Relaxed structures from a DFT study of SnO2 (P42/mnm) with P on 2.08% of the Sn sites (5.7×10²⁰ cm⁻³); periodic array of neutral dopants, at the undoped r2SCAN lattice

They can include metastable forms, forms that only their symmetry keeps from distorting, and reference structures, such as a clean host or a free molecule. Many lattices were held, and may come from another functional.

A doped cell (96 O, 1 P and 47 Sn atoms), relaxed in r2SCAN on the undoped crystal's lattice:
144
Lattice="-9.5187 9.5187 0 -9.5187 -9.5187 0 9.5187 0 9.6027" pbc="T T T"
O -8.237 -8.237 0
O -6.265 -6.265 0
O -10.989 -6.183 0
Sn -4.759 -4.759 0
Sn -9.519 -4.744 0
O -12.82 -3.301 0
O -8.063 -3.301 0
O -3.254 -3.254 0
O -15.701 -1.47 0
O -10.973 -1.454 0
O -6.218 -1.456 0
O -1.282 -1.282 0
Sn -14.263 -0.001 0
Sn -9.519 0 0
Sn -4.774 0.001 0
P 0 0 0
O -12.82 1.456 0
O -8.065 1.454 0
O -3.336 1.47 0
O -10.974 3.301 0
O -6.217 3.301 0
Sn -9.518 4.744 0
Sn -4.759 4.759 0
O -8.049 6.183 0
O -0.833 0.833 1.314
O -8.685 8.685 1.314
Sn -7.184 -7.184 1.584
O -8.604 -5.704 1.586
O -10.437 -3.831 1.607
O -5.683 -3.836 1.591
Sn -11.895 -2.377 1.604
Sn -7.144 -2.375 1.605
Sn -2.334 -2.334 1.584
O -13.35 -0.919 1.607
O -8.597 -0.921 1.616
O -3.814 -0.914 1.586
O -15.223 0.914 1.586
O -10.44 0.921 1.616
O -5.688 0.919 1.607
Sn -11.893 2.375 1.605
Sn -7.142 2.377 1.604
Sn -2.366 2.366 1.566
O -13.354 3.836 1.591
O -8.6 3.831 1.607
O -3.828 3.828 1.601
O -10.433 5.704 1.586
O -5.691 5.691 1.601
Sn -7.153 7.153 1.566
Sn 0 0 3.11
O -6.227 -6.227 3.181
Sn -9.511 -4.764 3.197
Sn -4.759 -4.759 3.201
O -8.062 -3.304 3.21
O -3.291 -3.291 3.181
O -10.973 -1.454 3.217
O -6.214 -1.457 3.21
O -1.435 -1.435 3.183
Sn -14.282 0.007 3.197
Sn -9.519 0 3.235
Sn -4.755 -0.007 3.197
O -3.246 1.409 3.164
O 1.435 1.435 3.183
O -12.823 1.457 3.21
O -8.064 1.454 3.217
O -1.409 3.246 3.164
O -10.975 3.304 3.21
O -6.214 3.305 3.201
Sn -9.526 4.764 3.197
Sn -4.759 4.759 3.191
O -3.305 6.214 3.201
O -8.109 6.273 3.164
O -6.273 8.109 3.164
O 0.918 -0.918 4.745
O -0.918 0.918 4.745
O -5.674 -8.586 4.804
Sn -7.134 -7.134 4.796
Sn -2.371 -7.147 4.817
O -8.586 -5.674 4.804
O -3.829 -5.689 4.81
O -5.689 -3.829 4.81
O -0.933 -3.845 4.804
Sn -7.147 -2.371 4.817
Sn -2.385 -2.385 4.796
Sn 2.371 -2.371 4.786
O -3.845 -0.933 4.804
O -5.674 0.933 4.798
Sn -7.134 2.385 4.807
Sn -2.371 2.371 4.786
O -8.586 3.845 4.798
O -3.829 3.829 4.793
O -5.689 5.689 4.793
O -0.933 5.674 4.798
Sn -2.385 7.134 4.807
O -3.845 8.586 4.798
O -8.601 -0.918 4.858
O -10.437 0.918 4.858
O -3.246 -8.109 6.439
O -1.409 -6.273 6.439
O -6.214 -6.214 6.402
Sn -4.759 -4.759 6.411
Sn 0.007 -4.764 6.405
O -3.305 -3.305 6.402
O 1.457 -3.304 6.392
O -8.109 -3.246 6.439
O -1.454 -1.454 6.386
O 3.304 -1.457 6.392
O -10.954 -1.435 6.419
O -6.273 -1.409 6.439
Sn -4.764 0.007 6.405
Sn 0 0 6.368
Sn 4.764 -0.007 6.405
O -8.084 1.435 6.419
O -3.304 1.457 6.392
O 1.454 1.454 6.386
O -6.227 3.291 6.422
O -1.457 3.304 6.392
Sn -4.759 4.759 6.401
Sn -0.007 4.764 6.405
O -3.291 6.227 6.422
Sn -9.519 0 6.493
Sn -2.366 -7.153 8.037
O -3.828 -5.691 8.001
O 0.914 -5.704 8.017
O -5.691 -3.828 8.001
O -0.919 -3.831 7.995
O 3.836 -3.836 8.011
Sn -7.153 -2.366 8.037
Sn -2.377 -2.377 7.998
Sn 2.375 -2.375 7.997
O -3.831 -0.919 7.995
O 0.921 -0.921 7.987
O 5.704 -0.914 8.017
O -5.704 0.914 8.017
O -0.921 0.921 7.987
O 3.831 0.919 7.995
Sn -7.184 2.334 8.019
Sn -2.375 2.375 7.997
Sn 2.377 2.377 7.998
O -3.836 3.836 8.011
O 0.919 3.831 7.995
O -0.914 5.704 8.017
Sn -2.334 7.184 8.019
O -0.833 -8.685 8.288
O -8.685 -0.833 8.288
